Simulation summary

Within DFT-HSE06, the As_Cl^× defect in tetragonal Ca3AsClBr2 in P4/mmm (28-atom simulation cell) is found to have a computed largest energy gap near the Fermi level of 0.992 eV, a computed HOMO-LUMO gap of 0.000 eV and a total spin magnetic moment of the cell of 2 μ_B.

The Sb_Si defect in zircon (ZrSiO4) (1 of 6 replaced) was studied in WC (remark: doubtful: it includes the strain energy of another functional's geometry), where its ΔE_sub equals 8.46 eV.

A two-dimensional (2D) nanosheet of rhombohedral Cu2TeCl6 in R-3 (N = 2 layers) was studied in HSE06+D3, where its computed E_gap equals 2.88 eV.

A (001)-oriented slab of ScVSb (slab thickness of about 13 Å, surface indexed in the ordered cell) was studied in HSE12s, where its vacuum work function equals 3.60 eV.

The Sb_As^× defect (site 1 of 4) in monoclinic Al7As4Sb3 in Cm (28-atom simulation cell) was studied in B1WC, where its computed largest energy gap near the Fermi level equals 1.569 eV and its computed HOMO-LUMO gap equals 1.569 eV. In the lab, Al7As4Sb3 (alloy, F-43m) shows a band gap of 1.64 eV (film, photocurrent spectrum).

Ba2IrCuS6 in I4/m was studied in N12 (remark: doubtful: so small a gap may close between the k-points), where its computed E_gap equals 0.04 eV.

Within DFT-PBEsol, the V_Pd^× defect (site 1 of 2) in hexagonal Pd6InSb in P-6m2 (24-atom simulation cell) is found to have a DOS near EF (about ±0.4 eV) of 0.445 states/eV per atom.

Te substituting for I in ZrIBr2 in Amm2 (1 in 8) was studied in optB88-vdW (remark: doubtful: it includes the strain energy of another functional's geometry), where its ΔE_sub equals 0.81 eV.

Within PET-MAD-S 1.6 (machine-learned potential), Cs2Ca2H2ClF3 in Fmmm is found to have a volume per atom of 21.2 Å³ per atom.

CoIn6Bi2 in P-62m was studied in DFT (LDA), where its DOS near EF (about ±0.2 eV) equals 0.589 states/eV per atom.

Within DFT-r2SCAN, the Si_P defect in tetragonal GaB4P4Sb in I-4 (1 of 16 replaced) is found to have a unit-cell parameter a of 7.672 Å, a c-axis lattice parameter of 4.870 Å, a mean dopant–neighbour distance over the 3 closest atoms of 2.037 Å and a volume change per atom of 0.413 %.

B20 PdGa was studied in DFT-r2SCAN, where its DOS near EF (about ±0.4 eV) equals 0.275 states/eV per atom.

A two-dimensional (2D) nanosheet of rhombohedral Cu2MoBr6 in R-3 (1-layer slab) was studied in PET-OMat-S (machine-learned potential) (remark: doubtful: it includes the strain energy of another functional's geometry), where its enthalpy of formation equals -0.55 eV/atom.

Within DFT-r2SCAN, the Mg_Ca defect in monoclinic CaRuZn in C2/m (1 of 12 replaced) is found to have a unit-cell parameter a of 9.217 Å, a b lattice parameter of 5.428 Å, a c-axis lattice parameter of 5.135 Å, a mean dopant–neighbour distance over the 16 closest atoms of 3.119 Å and a volume change per atom of -1.018 %.

The (11-20) facet of rhombohedral Ni3AuSn6 in R-3m (4.3 Å slab) was studied in DFT-r2SCAN, where its computed E_gap equals 0.00 eV.

Within PET-OMat-S (machine-learned potential), SnGe2SiSe4S4 in P2 is found to have a bulk modulus of 15 GPa.

Ge substituting for Sn (next to 3 S and 3 Te) in Sn2S3Te in P3m1 (1 in 8) was studied in HSE06+D3(BJ), where its DOS near EF (about ±0.4 eV) equals 0.177 states/eV per atom.

The Si_As^× defect in tetragonal ordered CdSn0.5Si0.5As2 in I-42m (32-atom simulation cell) was studied in HSE12s, where its DOS near EF (about ±0.4 eV) equals 0.167 states/eV per atom.

The Co_Nb defect in cubic strontium aluminum niobate (Sr2AlNbO6) in Fm-3m (1 of 4 replaced) was studied in PBEsol+SOC, where its total spin magnetic moment of the cell equals 1.993 μ_B, its maximum site-projected spin moment equals 1.205 μ_B and its magnitude of the largest atomic orbital magnetic moment equals 0.244 μ_B.

Within vdW-DF-cx, a neutral Cu interstitial in Ta2W2SSe7 in Pm (24-atom cell, from the pure elements) (remark: doubtful: it includes the strain energy of another functional's geometry) is found to have a formation enthalpy of 0.29 eV.

Within DFT-HSE06, the Hf_Sc defect in tetragonal MgSc2Co in P4/mmm (1 of 16 replaced) (remark: doubtful: the average over energy may be far from the value at the Fermi level itself, and can even change the other way) is found to have a DOS near EF (about ±0.4 eV) of 0.300 states/eV per atom and a degree of spin polarisation around EF of 59.27 %.

The Al_Sn defect (site 2 of 3) in orthorhombic La2PdCu3Sn4 in C222 (1 of 12 replaced) was studied in DFT-r2SCAN, where its unit-cell parameter a equals 6.360 Å, its b lattice parameter equals 6.388 Å, its c-axis lattice parameter equals 10.60 Å, its mean dopant–neighbour distance over the 4 closest atoms equals 2.537 Å and its volume change per atom equals -1.263 %.

Within DFT-r2SCAN, the Ca_Sc defect in delafossite ScCuO2 in R-3m (1 of 7 replaced) is found to have a total spin magnetic moment of the cell of 1 μ_B and a maximum site-projected spin moment of 0.136 μ_B.

Zr3TiNi4In2Sb2 in C2 was studied in HSEsol (remark: doubtful), where its electron band mass equals 0.39 mₑ.

BeTl2GeTe4 in I-42m was studied in DFT-r2SCAN, where its unit-cell parameter a equals 8.560 Å and its c-axis lattice parameter equals 6.669 Å.

A neutral Hg vacancy (next to 4 Se) in CdHg3Se2Te2 in R3m (32-atom cell, from the pure elements) was studied in PET-MAD-S 1.6 (machine-learned potential), where its formation enthalpy equals 1.71 eV.

Within DFT-HSE06, the In_Sb defect in cubic PtSbSe in P213 (1 of 16 replaced) is found to have a DOS near EF (about ±0.4 eV) of 0.346 states/eV per atom.

Within DFT-PBEsol, the V_O^× defect (site 2 of 3) in orthorhombic ordered Hf0.25Ti0.75O2 in Immm (36-atom simulation cell) (remark: doubtful: the moment doesn't fit the electron count, so bands are partly filled on this k-mesh) is found to have a total spin magnetic moment of the cell of 1.334 μ_B and a maximum site-projected spin moment of 0.164 μ_B.

The Cd_In defect (site 4 of 4) in trigonal In4Ga2N3As3 in P3m1 (1 of 16 replaced) was studied in DFT-HSE06 (remark: doubtful: it includes the strain energy of another functional's geometry), where its ΔE_sub equals 0.35 eV.

The (11-20) facet of hexagonal MnIr3 in P-6m2 (5.4 Å slab) was studied in MACE-MPA-0 (machine-learned potential), where its γ_surf equals 2.72 J/m2.

Within DFT-HSE06, the (010) surface of FeSbSe in P21/c (12.1 Å film) is found to have an ionization energy of 4.83 eV.

Mg4Ir2GeSi in P-6m2 was studied in DFT-PBEsol, where its bulk modulus equals 114 GPa.